Computed values

compound, space group, case, functional, remark, result, experimental value
ordered Hf₀.₄Zr₀.₆O₂, "I4/mmm, tetragonal", +2.25% biaxial strain parallel to (001), DFT (PBE), -, strain normal to the (001) plane -0.730 %, -
ordered In₀.₇₅Ga₀.₂₅, "Cmmm, orthorhombic", -4.5% biaxial strain parallel to (100), DFT (PBEsol), -, "density of states within about 0.2 eV of the Fermi level 0.446 states/eV per atom; mean Fermi velocity 11.10 10⁵ m/s; mean in-plane stress, positive in tension -1.823 GPa", -
AgBiSbI, "R3m, rhombohedral", -, PBE+D3(BJ), -, bulk modulus 36 GPa, -
ordered PbZr₀.₅Ti₀.₅O₃, "P4/mmm, tetragonal", -, hybrid DFT (HSE06), -, calculated band gap 2.85 eV, -
NiPt, "P-6m2, hexagonal", at the lattice parameters of NiAg, DFT (LDA), -, net magnetic moment 0.47 μB/atom, "unstrained NiPt (disordered, Fm-3m): saturation moment per atom = 0.25 μB (disordered, vibrating sample magnetometer)"
CaZnF₄, "I4₁/amd, tetragonal", -, PET-OMat-S+D3(BJ) (machine-learned potential), -, volume 12.2 Å³/atom, CaZnF4 (I41/a): volume = 13.00 Å³/atom (diffraction)
Mg₆SSe₅, "R3, rhombohedral", -, DFT (r2SCAN), -, mean electron effective mass 0.23 m_e, -
ordered In₀.₂₅Ga₀.₇₅Te, "P3m1, trigonal", +4.5% biaxial strain parallel to (0001), PBE+D3(BJ), doubtful, density of states within about 0.2 eV of the Fermi level 0.027 states/eV per atom, -
ordered PbS₀.₂₅Se₀.₂₅Te₀.₅, "Pmm2, orthorhombic", -1.6% biaxial strain parallel to (001), DFT (r2SCAN), -, calculated band gap 0.61 eV, -
AgCd, "P4/mmm, tetragonal", -, DFT (LDA), -, bulk modulus 112 GPa, -
MoCu₅, "R-3c, rhombohedral", +1.5% biaxial strain parallel to (0001), DFT (LDA), -, calculated band gap 0.00 eV, -
ZnO, F-43m, -0.8% uniaxial strain along [111], GW (G0W0@PBE), -, calculated smallest direct gap 1.669 eV, "unstrained ZnO (zinc blende, F-43m): band gap = 3.27 eV"
ordered WS₀.₅Se₀.₅Te, "P3m1, trigonal", +1.5% biaxial strain parallel to (0001), SevenNet-0+D3(BJ) (machine-learned potential), -, volume 21.9 Å³/atom, -
strontium digallide (SrGa₂), "P6/mmm, hexagonal", uniaxial strain ε = +1.6% along [1-100], DFT (r2SCAN), -, "density of states within about 0.2 eV of the Fermi level 0.394 states/eV per atom; mean Fermi velocity 5.902 10⁵ m/s; energy relative to the unstrained cell 2.298 meV/atom; uniaxial stress, positive in tension 1.784 GPa", -
MgIn₂SnO₆, "P-6m2, hexagonal", -, MACE-MPA-0 (machine-learned potential), -, volume 13.2 Å³/atom, -
fcc platinum, -, -, AM05, -, volume 14.9 Å³/atom, volume = 15.08 Å³/atom (diffraction)